Calculated properties

Calculations on ScLa4 [R-3m] (at 2 GPa) with PET-MAD-S 1.6 (machine-learned potential) yield a volume of 32 Å³/atom. With PET-OMat-S (machine-learned potential), we obtain for RuLaGe3 [I4mm] a volume of 20 Å³/atom. Calculations on In2PSb [R3m] with DFT (LDA) yield a volume of 29 Å³/atom. Calculations on Al5P3As2 [Imm2] (at 4 GPa) with TPSSh yield a volume of 21 Å³/atom. With DFT-r2SCAN, we obtain for SrBa2SiCl2 [Immm] a volume of 35 Å³/atom. With Hartree-Fock, we obtain for Ga2AgLiTe4 [I-4] a volume of 33 Å³/atom. Calculations on gamma-magnesium orthogermanate (+1.5% uniaxial strain parallel to [001]) with BLYP yield a volume of 11 Å³/atom. In the lab, unstrained Mg2GeO4 (Fd-3m) shows a volume of 10.01 Å³/atom (diffraction). With MACE-MPA-0+D3(BJ) (machine-learned potential), we obtain for ilmenite-type MgGeO3 [R-3] (+1.5% biaxial strain in the (10-10) plane) a volume of 10 Å³/atom. Experimentally, unstrained MgGeO3 (R-3) has a volume of 9.67 Å³/atom (diffraction). Calculations on Hg4CdTe5 [R3m] with DFT-r2SCAN yield a volume of 35 Å³/atom. With DFT-r2SCAN, we obtain for MgCd2Se3 [Cmc21] (+1% biaxial strain in the (001) plane) a volume of 28 Å³/atom. Calculations on AlBAsSb [Pmm2] (+3% uniaxial strain parallel to [001]) with PET-OMat-S (machine-learned potential) yield a volume of 21 Å³/atom. With DFT-r2SCAN, we obtain for InCuSc2 [P4/mmm] (at 1 GPa) a volume of 19 Å³/atom. Calculations on Co2CaB2O [I4/mmm] with DFT-PBEsol yield a volume of 10 Å³/atom. Calculations on perovskite RuYO3 (+0.8% (010) biaxial strain) with DFT-HSE06 yield a volume of 11 Å³/atom. Calculations on NiAu2 [I4/mmm] with EAM (force field) yield a volume of 15 Å³/atom. Calculations on Al2Ga2As3Sb [C2] with DFT-r2SCAN yield a volume of 24 Å³/atom. Calculations on Ga4InAs5 [I-4m2] with GFN1-xTB (tight binding) yield a volume of 24 Å³/atom. With HSE06+D3(BJ), we obtain for Au4H4Se3S [Cm] a volume of 19 Å³/atom. Calculations on Cu3Ni [P4/mmm] with DFT-r2SCAN yield a volume of 11 Å³/atom. Calculations on Cu3W [Pmm2] with DFT-PBEsol yield a volume of 13 Å³/atom. Calculations on W2Sc3Se [Immm] with PET-OMAD-S (machine-learned potential) yield a volume of 20 Å³/atom. Calculations on RhLiRbCsBr6 [P3m1] (+3% (11-20) biaxial strain) with DFT-PBEsol yield a volume of 31 Å³/atom. Calculations on PdCs2Te2 [Immm] with DFT-PBEsol yield a volume of 37 Å³/atom. With DFT-PBEsol, we obtain for Na4Se3S [P3m1] a volume of 24 Å³/atom.